Formula	Space group	System	Functional	Remark	Result	lab value
Ba3Eu3Ca2Mg4	I4/mmm	-	DFT-PBEsol	not the ground state	crystallographic density Dx 3.771 g/cm³; average distance from each atom to its closest neighbor 3.619 Å; a-axis lattice constant 5.812 Å; cell parameter along the c axis 27.25 Å; mean bond length at the Ba site for 8-fold coordination 3.695 Å; mean bond length at the Eu site for 8-fold coordination 3.695 Å	-
InGa4P2As3	R3m	-	DFT-HSE06	-	conduction-band effective mass 0.08 m_e	-
YLu3Sb2Se2	Cm	-	DFT-PBEsol	-	density of states within about 0.2 eV of the Fermi energy 0.384 states/eV per atom; isotropic shear modulus μ (Hill approximation) 44.72 GPa; Young's modulus E in the Hill approximation 112.3 GPa; Hill-averaged Poisson ratio 0.256; aggregate compressional wave velocity VP 3.985 km/s; transverse wave speed cT in a polycrystalline solid 2.284 km/s	-
Tl3Ga3SSe5	Cm	-	HISS	-	calculated band gap 0.99 eV	-
pyrite-type PtSb2	Pa-3	-	PET-MAD-S 1.6 (machine-learned potential)	-	V/N 23.1 Å3/atom	volume 22.28 Å³/atom (diffraction)
ordered Mg0.2Cd0.8Se	R3m	-1.2% equibiaxial strain in (0001)	HISS	-	calculated band gap 2.14 eV	-
BaSr2Bi2	P-3m1	-	PBEsol+D3	doubtful: it relaxed to a cell whose proportions differ from the given one's by over 8%	conduction-band effective mass 0.10 m_e	-
SnCSi	P3m1	-	optB88-vdW	-	V/N 18.0 Å3/atom	-
TlKF2	R-3m	-	rSCAN	doubtful: it includes the strain energy of another functional's geometry	formation energy -2.36 eV atom⁻¹	-
V4WRu	Cmmm	-3% biaxial strain in the (001) plane, other dimensions held	DFT-HSE06	-	calculated band gap 0.00 eV	-
TiHf2CN2	I4mm	-	PET-OMAD-S (machine-learned potential)	-	elastic tensor component C44 133.3 GPa; Hill-averaged Poisson ratio 0.225; aggregate compressional wave velocity VP 6.481 km/s; transverse wave speed cT in a polycrystalline solid 3.859 km/s; θD from elastic constants 571.1 K	-
ScHfW4	F-43m	-	DFT-PBEsol	-	lowest zone-center optical phonon frequency (negative if imaginary) 132.1 cm⁻¹; electron-phonon coupling constant λ 0.228; mean free path of electrons at 300 K 9.535 nm	-
NbGa	Cmcm	-1.5% biaxial strain in the (010) plane	DFT-PBEsol	doubtful: the average over energy may be far from the value at the Fermi level itself, and can even change the other way	density of states within about 0.2 eV of the Fermi energy 0.261 states/eV per atom	-
MnNi2Al3	P4/mmm	-	DFT-HSE06	doubtful	isotropic shear modulus μ (Hill approximation) 76.15 GPa; Young's modulus E in the Hill approximation 189.6 GPa; elastic tensor component C11 200.2 GPa; elastic tensor component C12 78.74 GPa; elastic tensor component C13 100.1 GPa; elastic tensor component C33 159.8 GPa	-
RbScC2O6	R-3	-	DFT (LDA)	-	V/N 12.7 Å3/atom	-
NaInH4	Cmcm	-	r2SCAN+D3(BJ)-ATM	-	low-frequency dielectric constant 7.4	-
ZrIrSb	F-43m	-	PET-OMAD-S (machine-learned potential)	without LO-TO splitting	maximum zone-center phonon frequency (no LO-TO splitting) 197 cm⁻¹	-
Ge2ScSbSe5	R3m	-	rVV10	-	crystallographic density Dx 4.985 g/cm³; average distance from each atom to its closest neighbor 2.711 Å; a-axis lattice constant 3.979 Å; cell parameter along the c axis 51.52 Å; average distance from the Sc site to its 6 nearest neighbors 2.765 Å	-
TaNbV	Imma	-	PET-OMAD-S (machine-learned potential)	-	transverse wave speed cT in a polycrystalline solid 1.868 km/s; θD from elastic constants 248.2 K	-
wurtzite zinc telluride	P6_3mc	+1.5% equibiaxial strain in (10-10)	optB88-vdW	-	V/N 30.6 Å3/atom	unstrained ZnTe (P63mc): volume 27.59 Å³/atom (diffraction)
BeCu2Br4	I-42m	-	GFN1-xTB (tight binding)	-	hole effective mass (harmonic mean over directions) 2.763 m_e; isotropic shear modulus μ (Hill approximation) 10.26 GPa; Young's modulus E in the Hill approximation 27.15 GPa; elastic tensor component C11 31.82 GPa; elastic tensor component C12 18.19 GPa; elastic tensor component C13 23.80 GPa	-
KNaTeBr6	P312	+0.5% strain applied along the [11-20] axis	DFT (LDA)	-	V/N 32.4 Å3/atom	-
Sc4PSe3	Pm-3m	-2% equibiaxial strain in (111)	DFT-PBEsol	doubtful	density of states within about 0.2 eV of the Fermi energy 0.443 states/eV per atom	-
ordered HgSe0.5Te0.5	Pmmn	lattice fixed to that of Sn2SeTe	DFT-PBEsol	doubtful	density of states within about 0.2 eV of the Fermi energy 0.621 states/eV per atom	-
Sr2Au3Ge	R-3m	-	HSEsol	-	density of states within about 0.2 eV of the Fermi energy 0.345 states/eV per atom; isotropic shear modulus μ (Hill approximation) 25.79 GPa; Young's modulus E in the Hill approximation 69.35 GPa; elastic tensor component C11 114.7 GPa; elastic tensor component C12 54.74 GPa; elastic tensor component C13 56.58 GPa	-
ordered Sn0.25Si0.75	R3m	+0.8% equibiaxial strain in (0001)	PBEsol on HSE06 bands with spin–orbit coupling	doubtful	μn (directional avg., T = 300 K) 435.1 cm2/V·s; average in-plane electron mobility at 300 K (strain plane) 492.9 cm2/V·s	-
Ba2ZnF6	P-3m1	+1.5% strain applied along the [0001] axis	DFT-PBEsol	-	elastic strain energy 0.792 meV per atom; σ_uniaxial (tensile > 0) 1.179 GPa	-
TiWTaC3	P3m1	-	DFT-PBEsol	-	lowest zone-center optical phonon frequency (negative if imaginary) 95.45 cm⁻¹	-
Ti4CoPd	P4/mmm	-	MACE-MPA-0 (machine-learned potential)	-	B0 158 GPa	-
AgAl7	C2/m	-	AM05	-	V/N 16.2 Å3/atom	-
CaBeGe	F-43m	-	HSEsol	-	calculated lowest direct bandgap 1.974 eV	-
YPdP	P6_3/mmc	-	PET-OMat-S (machine-learned potential)	-	B0 113 GPa	-